Computed values

* PdTe5 (P2/m), indium at the palladium position (InPd), site fraction 1/4: r²SCAN+rVV10 (remark: doubtful: it includes the strain energy of another functional's geometry) substitutional energy 0.41 eV
* AuMn2S4 (Fd-3m), neutral manganese on the gold site (MnAu), 28-atom cell, μi = μi(pure element): PET-OMat-S (machine-learned potential) defect formation energy -0.87 eV
* HfPbO3 (P2_1/m): HSE calculated Eg^dir 3.919 eV [expt.: HfPbO3 (perovskite, Pbam): band gap = 3.4 eV (optical measurement)]
* Zr2MgAs2(100) surface (P4/mbm), slab thickness = 14.6 Å: SG4 calculated Eg 0.00 eV
* Cu3PdLa2Ge4 (P-4m2), neutral germanium on the copper site (GeCu) (5-fold site), 30-site supercell: r²SCAN DOS within ~0.4 eV of EF 0.368 states/eV per atom
* Ga3Ti2(110) surface (P4/m), slab thickness = 8.8 Å: r²SCAN calculated Eg 0.00 eV
* Zn4Ca4As3PH4 (Cm): PET-OMat-S (machine-learned potential) vt (polycrystal) 3.097 km s⁻¹, Debye temperature from elastic constants 390.0 K
* AlV3Nb2 (R-3m), molybdenum at the vanadium position (Mo_V), site fraction 1/12: r²SCAN substitutional energy -0.24 eV
* BaSc2O4 (I41/amd), Lu substituting for Sc, 1 in 8: r²SCAN a-axis lattice constant 6.709 Å, c lattice constant 9.478 Å, doped-site bond distance d_avg, averaged over the 6 nearest neighbours 2.245 Å, change in average atomic volume 1.348 %
* Heusler Pd2MgSb(110) surface, slab thickness = 4.6 Å: r²SCAN+SOC E_vac − EF 4.09 eV
* NaGeSbO5 (C2/c), nitrogen at the oxygen position (NO) (site 2 of 3), site fraction 1/20: N12 (remark: doubtful: it includes the strain energy of another functional's geometry) substitutional energy 4.91 eV
* alpha-MoO3, selenium at the oxygen position (SeO) (site 3 of 3), x_Se = 2.08%: HSE calculated largest spacing between adjacent energy levels near the Fermi level 2.098 eV, calculated E_gap (HOMO-LUMO) 2.098 eV [expt.: undoped MoO3 (orthorhombic, Pnma): band gap = 3.03 eV (powder, UV-vis diffuse reflectance)]
* GaMnCu2Se4 (I-42m), neutral gallium on the copper site (GaCu), 32-site supercell: r²SCAN mean radial displacement of the defect's first coordination shell (positive outward) 0.031 Å, largest displacement of a host atom 0.080 Å
* VTa2O6 (P4_2/mnm), platinum at the tantalum position (Pt_Ta), site fraction 1/8: r²SCAN+rVV10 (remark: not the ground state) substitutional energy 7.09 eV
* EuCoO3 (Pnma), (001) surface, 10.5 Å film: GGA-PBEsol (remark: doubtful: the cells may be in different spin or electronic states, so their differences needn't come from the stated change) surface energy σ 1.30 J/m²
* Cu5Au, (10-10)-oriented slab, film thickness ca. 12 Å, Miller–Bravais indices {11-20} in the underlying hexagonal lattice: r²SCAN DOS within ~0.2 eV of EF 0.271 states/eV per atom
* Sc2FeAg (P4/mmm), (110) surface, 8.8 Å film: HISS+SOC (remark: doubtful) calculated Eg 0.00 eV
* TaNa2CsS4(100) surface (I-42m), slab thickness = 10.8 Å: TM electron affinity (EA) 3.28 eV
* AlScO3 perovskite (Pnma), carbon at the oxygen position (CO) (site 1 of 2), x_C = 8.33%: PBEsol+SOC total magnetization of the cell 1.999 μ_B, largest atomic spin magnetic moment 0.709 μ_B, largest orbital moment magnitude on any atom 0.001 μ_B
* ordered Hg0.5Zn0.5Se0.5Te0.5 (P3m1), neutral mercury on the zinc site (HgZn) (next to 4 Te), 32-site supercell: HSE calculated E_gap (HOMO-LUMO) 0.160 eV
* Ti2UO6 (C2/m): EV93 (remark: doubtful) DOS within ~0.2 eV of EF 0.530 states/eV per atom, spin polarization around the Fermi energy 95.09 %
* HgYb(110) surface (Pm-3m), slab thickness = 15.6 Å: HISS E_vac − EF 3.28 eV
* Al3Ga3ScN7 (Cm), cadmium at the aluminum position (CdAl) (site 2 of 3), site fraction 1/9: HSE calculated largest spacing between adjacent energy levels near the Fermi level 2.471 eV, calculated E_gap (HOMO-LUMO) 1.071 eV, total magnetization of the cell 1 μ_B, largest atomic spin magnetic moment 0.563 μ_B
* Ru6CaP4 (P-6m2), neutral phosphorus vacancy (VP) (9-fold site), 33-site supercell: r²SCAN DOS within ~0.4 eV of EF 0.712 states/eV per atom
* AuLaO(11-20) surface (R-3m), slab thickness = 10.1 Å: vdW-DF2 electron affinity (EA) 2.88 eV
* ordered In0.6Ga0.4As0.8Sb0.2(010) surface (Cm), slab thickness = 4.2 Å: HSE surface energy σ 0.42 J/m²
* In6TiSc5 (Immm): GGA-PBEsol DOS within ~0.4 eV of EF 0.767 states/eV per atom, spin polarization around the Fermi energy 9.11 %, VRH shear modulus G 45.98 GPa, Hill-averaged Young's modulus 115.2 GPa, largest atomic spin magnetic moment 1.136 μ_B, Poisson's ratio (Hill) 0.252
* Ru4Nb4C3N (I4mm): r²SCAN+SOC DOS within ~0.4 eV of EF 0.604 states/eV per atom
* VPt2SSe5 (Cm): HSE06+D3(BJ) net magnetic moment μ 0.11 μB/atom
* SnGe11 (Cm), bismuth at the tin position (BiSn), site fraction 1/4: r²SCAN substitutional energy 1.11 eV
* SrAgVO4 (P21/m), Ti substituting for V, 1 in 4: GGA-PBEsol a-axis lattice constant 5.703 Å, b-axis lattice constant 6.179 Å, c lattice constant 6.540 Å, doped-site bond distance d_avg, averaged over the 4 nearest neighbours 1.825 Å, change in average atomic volume 0.075 %
* ordered CdAs1.75P0.25 (P1): GGA-PBEsol conduction-band effective mass 0.23 m0